When MgHgZnTe3 (#44) is calculated with LAK (remark: doubtful: it includes the strain energy of another functional's geometry), the formation energy per atom is -0.49 eV atom⁻¹.
We ran RPBE on BaSrNb2O6 (P4/mmm) (remark: doubtful: it includes the strain energy of another functional's geometry) and found that its formation energy per atom is -2.64 eV atom⁻¹.
We ran GGA-PBE on ordered Zr1.5Ti0.5N (#74) (ordered Imm2 structure) and found that its formation energy per atom is -1.24 eV atom⁻¹.
We ran GGA-PBEsol on ZrGe3O8 (#6) and found that its formation energy per atom is -2.07 eV atom⁻¹.
When MgTaInC (#187) is calculated with LAK (remark: doubtful: it includes the strain energy of another functional's geometry), the formation energy per atom is -0.13 eV atom⁻¹.
We ran PET-OMat-S (machine-learned potential) on LiAgIn2Te4 (#82) and found that its formation energy per atom is -0.47 eV atom⁻¹.
When Ti2HfC3 (I4/mmm) is calculated with GGA-PBEsol, the formation energy per atom is -0.90 eV atom⁻¹.
When wurtzite lithium chloride is calculated with r2SCAN meta-GGA, the formation energy per atom is -2.08 eV atom⁻¹. As measured, LiCl (Fm-3m) has a formation enthalpy of -408.5 kJ/mol, or -2.117 eV/atom (compiled standard enthalpy).
We ran GGA-PBE on Ta2Ti2CN (#6) and found that its formation energy per atom is -0.90 eV atom⁻¹.
We ran SevenNet-l3i5 (machine-learned potential) on BaNCTeCl (#11) and found that its formation energy per atom is -0.96 eV atom⁻¹.
We ran revPBE on ordered ZnSe0.5Te0.5 (#156) and found that its formation energy per atom is -0.56 eV atom⁻¹.
We ran rSCAN on SiGe (Imm2) and found that its formation energy per atom is 0.01 eV atom⁻¹.
We ran rev-vdW-DF2 on Nb2W3 (#69) (remark: doubtful: it includes the strain energy of another functional's geometry) and found that its formation energy per atom is -0.06 eV atom⁻¹.
When ScGeSbTe4 (Cmme) is calculated with PET-OMat-S (machine-learned potential), the formation energy per atom is -0.38 eV atom⁻¹.
When ordered ZrGe0.5Si0.5O4 (#82) is calculated with PW91 (remark: doubtful: it includes the strain energy of another functional's geometry), the formation energy per atom is -2.82 eV atom⁻¹.
We ran GGA-PBE on MnFePtNi (#47) and found that its formation energy per atom is -0.12 eV atom⁻¹.
We ran GGA-PBEsol on L12 Pt3Ga (Pm-3m) and found that its formation energy per atom is -0.45 eV atom⁻¹. When it is measured, the formation enthalpy is -165 kJ/mol (powder, direct synthesis calorimetry at 1373 K).
We ran r2SCAN meta-GGA on ZrTaSi2 (Pmmm) (remark: doubtful: it includes the strain energy of another functional's geometry) and found that its formation energy per atom is -0.34 eV atom⁻¹.
We ran GGA-PBEsol on MgSnP2 (#46) and found that its formation energy per atom is -0.03 eV atom⁻¹.
When InGa3N2Sb2 (Cm) is calculated with MACE-MPA-0 (machine-learned potential), the formation energy per atom is 0.00 eV atom⁻¹.
We ran PBE+D3(BJ) on InAlBi2 (F-43m) and found that its formation energy per atom is 0.13 eV atom⁻¹.
When Cu2ZnSnO4 (P-3m1) is calculated with GGA-PBE (remark: doubtful: it includes the strain energy of another functional's geometry), the formation energy per atom is -0.77 eV atom⁻¹.
We ran GGA-PBE on Sr2OI2 (#65) (remark: doubtful: it includes the strain energy of another functional's geometry) and found that its formation energy per atom is -2.01 eV atom⁻¹.
We ran DFT-LDA on ordered Sc0.5Al0.5N (#166) and found that its formation energy per atom is -1.96 eV atom⁻¹.